Simulation summary

* CaLaGaPb intermetallic in Amm2: DFT (LDA) mean density of states in a window of roughly ±0.2 eV centred on EF 0.601 states/eV per atom, ⟨vF⟩ 3.018 10⁵ m/s
* iron germanide (Fe₃Ge) in Pm-3m, +3% biaxial strain in the (001) plane, other dimensions held: DFT (r2SCAN) mean density of states in a window of roughly ±0.2 eV centred on EF 0.408 states/eV per atom, ⟨vF⟩ 5.366 10⁵ m/s, spin polarization near the Fermi level -3.54 %, maximum atom-resolved spin moment 2.786 μ_B, avg. in-plane stress (+ = tension) 9.570 GPa [observed: unstrained Fe3Ge (Pm-3m): ordered moment = 2.2 μB (for Fe, by magnetisation measurements)]
* WC-type ruthenium monoboride, at 4.5 GPa: HSE12s mean density of states in a window of roughly ±0.2 eV centred on EF 0.194 states/eV per atom, ⟨vF⟩ 9.366 10⁵ m/s
* USi₃ (uranium trisilicide) in Pm-3m, +1.5% biaxial strain in the (001) plane, other dimensions held: LDA+SOC mean density of states in a window of roughly ±0.2 eV centred on EF 0.925 states/eV per atom, ⟨vF⟩ 3.508 10⁵ m/s, ΔE vs. the undeformed cell 7.411 meV per atom, avg. in-plane stress (+ = tension) 4.826 GPa